DFT results

Se2 Te2 Ti1 Zr1 (space group P3m1), +1% axial strain along [11-20] at fixed cross-section; r2SCAN+D3(BJ); lowest zone-center optical phonon frequency (negative if imaginary): 23.58 cm-1
Ge1 Ta1 (space group I41/amd); optB88-vdW (remark: doubtful: it includes the strain energy of another functional's geometry); heat of formation: 0.12 eV per atom
Se2 Te5 Zn7 (space group C2/m); MACE-MPA-0 (machine-learned potential); volume per atom: 26.5 A^3/atom
Al2 Cs1 Rb1 S4 (space group C2); r²SCAN; static dielectric constant ε0: 7.7
O6 Sc1 Sn2 Ta1 (space group Amm2); HSE; computed minimum direct energy gap: 3.466 eV
Au1 Ca2 P2 Pt1 (space group P-6m2); LAK; computed electronic band gap: 0.00 eV
magnesium orthotitanate (space group C2/m); GGA-PBEsol; heat of formation: -2.88 eV per atom; vs lab value: Mg2TiO4 (Fd-3m): formation enthalpy = -2163.3 kJ/mol (298 K)
Sn5SiP6 (space group Cm); r2SCAN+rVV10; heat of formation: 0.01 eV per atom
K2 Mg1 Na2 P4 Zn3 (space group Fmm2), ε_[100] = +2%, uniaxial; GGA-PBEsol; lowest zone-center optical phonon frequency (negative if imaginary): 94.56 cm-1
C1 Se2 Ta1 V1 (space group P3m1); DFT-LDA; volume per atom: 15.3 A^3/atom
Li4 S4 Zr1 (space group I-42m); SevenNet-l3i5 (machine-learned potential); volume per atom: 22.7 A^3/atom
Ba1 Ca1 O3 Pt1 (space group C2/m); GGA-PBEsol; lowest zone-center optical phonon frequency (negative if imaginary): 73.28 cm-1
Al1 N2 Y1 (space group P2/m); PET-MAD-S 1.6 (machine-learned potential) (remark: without LO-TO splitting); highest Γ-point phonon frequency: 767 cm-1
NH4I (space group Imm2), on the lattice of NH4At; HSE (remark: doubtful: the pseudopotential, basis or grid may have caused an error); computed minimum direct energy gap: 7.957 eV
zinc tin arsenide (space group P-4m2); GGA-PBEsol; volume per atom: 25.0 A^3/atom; vs lab value: ZnSnAs2 (I-42d): volume = 25.04 Å³/atom (diffraction)
Mo3 Ni1 (space group Pm-3n), constrained to the Ta3Ni lattice; HISS (remark: doubtful: the cells may be in different spin or electronic states, so their differences needn't come from the stated change); DOS within ~0.2 eV of EF: 0.757 states/eV per atom